Calculated properties

GGA-PBEsol run on Li2NbOsS6 (space group R-3), at a pressure of 2 GPa finished: density of electronic states g(E) within roughly 0.2 eV on either side of the Fermi level = 0.700 states/eV per atom
GGA-PBE run on TiWRu2 (space group P4/mmm) finished: density of electronic states g(E) within roughly 0.2 eV on either side of the Fermi level = 0.714 states/eV per atom, average electron speed at the Fermi level = 4.521 10⁵ m/s
r²SCAN run on MnP-type iridium monosilicide (space group Pnma), at a pressure of 10 GPa finished: density of electronic states g(E) within roughly 0.2 eV on either side of the Fermi level = 0.323 states/eV per atom, melting temperature = 2196 K; vs experiment: IrSi (Pnma) at ambient pressure: melting point 1980 K
rVV10 run on Cu (space group Fm-3m) finished: density of electronic states g(E) within roughly 0.2 eV on either side of the Fermi level = 0.306 states/eV per atom, average electron speed at the Fermi level = 10.89 10⁵ m/s, isotropic shear modulus μ (Hill approximation) = 48.18 GPa, E_VRH = 129.3 GPa, elastic constant C11 = 170.0 GPa, elastic constant C12 = 120.3 GPa; vs experiment: shear modulus 46 GPa (298 K, annealed), Young's modulus 130 GPa (fcc), C11 170 GPa (single crystal, 300 K, ultrasonic pulse-echo), C12 121.4 GPa (single crystal, 300 K)
r²SCAN run on CrCS (space group Pmn21), -1.5% uniaxial strain along [001] finished: density of electronic states g(E) within roughly 0.2 eV on either side of the Fermi level = 0.586 states/eV per atom
rev-vdW-DF2 run on GePbCSn (space group P3m1), at a pressure of 2 GPa finished: density of electronic states g(E) within roughly 0.2 eV on either side of the Fermi level = 0.299 states/eV per atom
rVV10 run on Sc3RuIr2P3 (space group Amm2), biaxially strained by -1% in the (010) plane finished: density of electronic states g(E) within roughly 0.2 eV on either side of the Fermi level = 0.512 states/eV per atom
r²SCAN run on NbVC (space group P3m1) finished: density of electronic states g(E) within roughly 0.2 eV on either side of the Fermi level = 0.425 states/eV per atom